## VWO5 (No. 31), +2.4% (001) biaxial strain
r²SCAN results
unit cell dimension a: 3.890 Å
b lattice parameter: 4.007 Å
cell parameter along the c axis: 11.95 Å
density: 5.610 g/cm³
mean nearest-neighbour distance: 1.786 Å
minimum distance from W to its nearest neighbors: 1.749 Å

## CrMoB4 (No. 187)
PET-OMat-S (machine-learned potential) results
bulk modulus: 295 GPa

## CsCl-type MnHg (No. 221)
PBEsol+SOC results
calculated VBM–CBM gap: 0.00 eV
observed: band gap 0 eV (metallic, no gap)

## fcc cobalt monohydride
PBEsol results
formation energy from the elements: -0.07 eV atom⁻¹

## Zr2SSe3 (No. 164), keeping the Mo2SSe3 lattice
PBE+D3(BJ) results
mean nearest-neighbour distance: 2.582 Å
mean bond length between the Zr site and its 6 nearest neighbours: 2.598 Å

## bismuth oxyselenide (Bi2O2Se) (No. 139)
RPBE results
volume: 19.6 Å3/atom
observed: volume 18.49 Å³/atom (diffraction)

## HfCoNiSi2 (No. 119), (110)-plane biaxial strain: +3.6%, cell clamped out of plane
RPBE results
magnetization M: 0.16 Bohr magnetons per atom

## SbGaNAs (Pmm2)
MACE-MPA-0 (machine-learned potential) results
formation energy from the elements: 0.19 eV atom⁻¹

## Mo2S3Se (P3m1), +3% biaxial strain in the (0001) plane, other dimensions held
PBE+D3(BJ) results
mean nearest-neighbour distance: 2.444 Å
minimum distance from Se to its nearest neighbors: 2.537 Å
longest Se bond length in the first coordination shell: 2.537 Å

## InPS4 (No. 82), +1.5% [001] uniaxial strain
PBEsol results
volume: 23.8 Å3/atom
observed: unstrained InPS4 (I-4): volume 23.87 Å³/atom (diffraction)

## trigonal tellurium (No. 154), +0.5% [1-100] uniaxial strain
PBE+D3(BJ) results
volume: 32.2 Å3/atom
observed: unstrained Te (P3121): volume 33.94 Å³/atom (diffraction)

## Pt2SSeTe2 (No. 6), (001)-plane biaxial strain: +2%, cell clamped out of plane
optB88-vdW results
DOS near E_F (about ±0.2 eV): 0.283 states/eV per atom
E(ε) − E(0): 7.240 meV atom⁻¹
mean in-plane stress σ_∥ (positive = tensile): 2.344 GPa

## aluminium sulphide (Al2S3) (No. 9), -4.5% (001) biaxial strain
MACE-MPA-0+D3(BJ) (machine-learned potential) results
volume: 19.8 Å3/atom

## TaWN2 (No. 156)
SCAN results
DOS near E_F (about ±0.2 eV): 0.733 states/eV per atom
Fermi-surface average of v_F: 2.757 10⁵ m/s

## Ca2ZnO2Cl2 (No. 139)
PBEsol results
remark: without LO-TO splitting
ω_max(Γ): 597 1/cm

## Pb3CdSn2S6 (No. 65), +0.75% (100) biaxial strain
r²SCAN results
volume: 25.4 Å3/atom

## K2ClF (No. 123)
PBE results
density: 2.020 g/cm³
mean nearest-neighbour distance: 3.009 Å
unit cell dimension a: 4.257 Å
cell parameter along the c axis: 6.017 Å
mean bond length between the K site and its 6 nearest neighbours: 3.010 Å

## GeSi4C5 (No. 82), keeping the SnSi4C5 lattice
PBE0@PBE results
calculated VBM–CBM gap: 2.98 eV

## VCoNiSi3 (No. 160), +2.4% [0001] uniaxial strain
LDA results
DOS near E_F (about ±0.4 eV): 0.549 states/eV per atom

## TaMo3S8 (No. 187)
GFN1-xTB (tight binding) results
remark: doubtful: it relaxed to a cell whose proportions differ from the given one's by over 8%
volume: 17.6 Å3/atom

## MgCdPI (P3m1)
PBE+D3(BJ) results
remark: without LO-TO splitting
ω_max(Γ): 399 1/cm

## MoSeTe, sheet, -1.2% uniaxial strain in its plane, at right angles to a shortest lattice vector
PBE results
E(ε) − E(0): 1.447 meV atom⁻¹
in-plane uniaxial stress (+ tensile, − compressive): -1.081 N/m

## Sr2ZrRuO6 (No. 123), -1.5% [001] uniaxial strain
PBEsol results
remark: doubtful
highest spin magnetic moment among all atomic sites: 0.188 Bohr magnetons
E(ε) − E(0): 2.753 meV atom⁻¹

## LiF2H (R-3m), +1% biaxial strain in the (0001) plane
PBE+D3(BJ) results
E(ε) − E(0): 0.431 meV atom⁻¹
mean in-plane stress σ_∥ (positive = tensile): 0.822 GPa